Computed values

compound; symmetry; case; theory; remark; result; measured
Al2Ga2N3P; R3m; (11-20) slab, 6.5 Å thick; DFT (PBEsol); -; surface energy 1.07 J/m²; -
Ta2Zn3O8; C2/c; oxygen-site hydrogen (H_O) (site 3 of 4), 1 of 16 replaced; r2SCAN+rVV10; -; "computed widest gap near the Fermi level 3.154 eV; computed gap between filled and empty levels 0.750 eV"; undoped Ta2Zn3O8 (C2/c): band gap 4.5 eV (powder, UV-Vis diffuse reflectance)
AgP2VS6; -; phosphorus-site antimony (Sb_P) in a sheet, 1 of 4 replaced; TASK; "not the ground state; doubtful"; electron affinity 5.71 eV; -
EuH2; Pnma; (010) surface, 5.4 Å film; r2SCAN meta-GGA; doubtful: it includes the strain energy of another functional's geometry; surface energy 0.78 J/m²; -
B3P2Sb; P3m1; -; HISS; -; "computed widest gap near the Fermi level 0.837 eV; computed gap between filled and empty levels 0.837 eV"; -
Sn3Br2I4; P-3m1; In substituting for Sn (next to 3 Br and 3 I), 1 in 12; HSE06 hybrid DFT; -; "computed widest gap near the Fermi level 0.967 eV; computed gap between filled and empty levels 0.467 eV"; -
Nb2Te3; C2/m; -; DFT (PBEsol); -; "lattice constant a 14.92 Å; lattice constant b 3.643 Å; lattice constant c 10.51 Å; density 7.973 g/cm³; mean distance to the nearest neighbour 2.772 Å; β of the conventional cell 124.0 °"; -
Ge10SiC; Cm; neutral native silicon interstitial (Si_i), 36-atom simulation cell, with respect to the elemental phases; PET-MAD-S 1.6 (machine-learned potential); -; formation energy 1.36 eV; -
Ni2La2O5; C2/c; nickel-site indium (In_Ni) (6-fold site), 1 of 8 replaced; r2SCAN meta-GGA; -; "net spin moment of the cell 5 μB; largest spin moment on one atom 1.558 μB"; -
In10Sn4Bi; I4/m; (100) surface, 11.2 Å film; r2SCAN meta-GGA; -; surface energy 0.35 J/m²; -
Ta3HfC4; I4/mmm; neutral tantalum-site vacancy (V_Ta) (site 2 of 2), 32-atom simulation cell, with respect to the elemental phases; HSE06 hybrid DFT; doubtful: it includes the strain energy of another functional's geometry; formation energy 5.29 eV; -
PtY2; Pnma; (001) slab, 13.1 Å thick; HSE06 hybrid DFT; -; work function 2.72 eV; -
Ni2PtCo; I-4m2; neutral nickel on the platinum site (Ni_Pt), 32-atom host supercell; HSE06 hybrid DFT; -; "net spin moment of the cell 35.67 μB; largest spin moment on one atom 2.367 μB"; -
Si4C3Ge; Pmc21; (010) surface, 11.3 Å film; DFT (PBEsol); -; electron affinity 4.70 eV; -
Ru5Cr; P-62m; -; BLYP; -; density of states within about 0.4 eV of the Fermi level 0.947 states/eV per atom; -
GaCo5C2; Immm; -; DFT (PBEsol); not the ground state; formation energy -0.06 eV per atom; -
SnZrSSe3; Pmn21; ultrathin sheet, thickness of 2 layers; HSE06+D3(BJ); doubtful: this k-mesh is coarse for a metal; electron affinity 5.97 eV; -
SnPb4S2Se3; Cm; (010) slab, 6.4 Å thick; TM; -; electron affinity 3.84 eV; -
Cd3SnAt8; Pm; -; r2SCAN+rVV10; -; "hole mass (harmonic mean over directions) 0.950 m_e; shear modulus (Hill average) 8.25 GPa; Young's modulus (Hill average) 21.42 GPa; energy of mixing from CdAt2 and SnAt2 in the R-3m structure 6.236 meV/atom; Poisson's ratio (Hill average) 0.298"; -
PuSrO4; R-3m; (11-20) slab, 5.8 Å thick; DFT (PBEsol); -; surface energy 0.79 J/m²; -
CuC2N3; Cmcm; Ir substituting for Cu, 1 in 6; r2SCAN+D3(BJ)-ATM; -; "net spin moment of the cell 2 μB; largest spin moment on one atom 0.917 μB"; -
AgTi2; I4/mmm; titanium-site calcium (Ca_Ti), 1 of 18 replaced; r2SCAN+SOC; doubtful: it includes the strain energy of another functional's geometry; substitution energy 1.63 eV; -
SrNiCu2Ga4; R-3m; (10-10) surface, 3.6 Å film; BEEF-vdW; doubtful: it includes the strain energy of another functional's geometry; surface energy 0.95 J/m²; -
Zn2Ag3La; P63/mmc; (10-10) slab, 3.9 Å thick; vdW-DF-C09; -; work function 3.39 eV; -